First-principles data

Task: estimate the r²SCAN+rVV10 result for a 2D sheet of ordered GeSe0.5Te0.5.
Answer: E_vac − E_VBM 4.33 eV

Task: estimate the r2SCAN meta-GGA result for Ta3Nb5N8 [P3m1] (-0.8% biaxial strain in the (0001) plane).
Answer: mean atomic volume 10.7 Å³ per atom

Q: What does DFT (PBE) give for PbS2Te2W [P3m1] (remark: doubtful: it includes the strain energy of another functional's geometry)?
A: The E_form is -0.19 eV per atom.

Task: estimate the DFT (PBE) result for L10 FeNi [P4/mmm] (at 15 GPa).
Answer: density of states at the Fermi energy 0.573 states/eV per atom, average electron speed at the Fermi level 4.858 10⁵ m/s, spin polarization near EF -14.45 % and maximum spin magnetic moment on a single atom 2.414 μ_B
Measurements on FeNi (alloy, Fm-3m) at ambient pressure find an ordered moment of 2.6 μB (for Fe, neutron diffuse scattering).